{"compound": "scandium aluminate", "space_group": "R3c, no. 161", "method": "r2SCAN", "density ρ [g/cm^3]": 4.076, "mean nearest-neighbour distance [Å]": 1.912, "lattice constant a [Å]": 5.076, "length of lattice vector c [Å]": 13.14, "Sc-site bond length averaged over the 6 nearest neighbours [Å]": 2.135, "experiment": "ScAlO3 (perovskite, Pnma): density = 4.28 g/cm³"}
{"compound": "SSnTe2Tl2", "space_group": "P3m1, no. 156", "method": "HSE06", "B0 [GPa]": 20}
{"compound": "LaTaO4", "space_group": "I41/a", "system": "at 1.5 GPa", "method": "HSE06", "theoretical bandgap [eV]": 6.37}
{"compound": "Au2HfRh", "space_group": "P4/mmm, no. 123", "method": "HSE06", "average volume per atom [Å³ per atom]": 16.9}
{"compound": "AlCoIrNb", "space_group": "F-43m, no. 216", "method": "HSE06", "net spin moment [Bohr magnetons per atom]": 0.50}
{"compound": "AuHf2W", "space_group": "P4/mmm, no. 123", "method": "LDA", "density of states N(E) averaged over approximately EF ± 0.2 eV [states/eV per atom]": 0.733, "mean Fermi velocity ⟨vF⟩ [10⁵ m/s]": 4.512, "modulus of rigidity (Hill average) [GPa]": 60.23, "aggregate Young's modulus Y (VRH) [GPa]": 163.0, "elastic constant C11 [GPa]": 265.8, "elastic constant C12 [GPa]": 164.1}
{"compound": "GaIrMg", "space_group": "I4mm, no. 107", "method": "LDA", "average volume per atom [Å³ per atom]": 14.6}
{"compound": "SrLaO4", "space_group": "Cm", "method": "HSE06", "lowest ω_opt(Γ) (< 0 if imaginary) [cm^-1]": -237.8}
{"compound": "magnesium germanium nitride", "space_group": "R3m, no. 160", "system": "under uniaxial strain of +1% in the [0001] direction", "method": "r2SCAN50", "theoretical smallest direct gap [eV]": 4.658, "elastic strain energy [meV/atom]": 1.142, "uniaxial stress (tension positive) [GPa]": 3.346, "experiment": "MgGeN2 (Pna21): band gap = 4.28 eV (film, optical transmittance)"}
{"compound": "K4GaBr5", "space_group": "I4", "system": "+1% biaxial strain in the (001) plane", "method": "r2SCAN", "elastic strain energy [meV/atom]": 0.842, "direction-averaged in-plane stress σip (positive for tension) [GPa]": 0.377}
{"compound": "AsRbZn", "space_group": "P-6m2, no. 187", "method": "r2SCAN", "average volume per atom [Å³ per atom]": 28.3}
{"compound": "Si5Sn", "space_group": "I-4m2, no. 119", "method": "GFN1-xTB (tight binding)", "B0 [GPa]": 81}
{"compound": "Al6SbAs5", "space_group": "Cm", "method": "PBEsol", "average volume per atom [Å³ per atom]": 24.6}
{"compound": "HfZrAu2", "space_group": "P4mm", "method": "WC", "formation energy per atom [eV per atom]": -0.59}
{"compound": "KScTe2", "space_group": "R3m, no. 160", "method": "PBEsol", "lowest ω_opt(Γ) (< 0 if imaginary) [cm^-1]": 57.84}
{"compound": "C4HfSnZr2", "space_group": "P3m1, no. 156", "method": "PET-OMAD-S (machine-learned potential)", "B0 [GPa]": 150}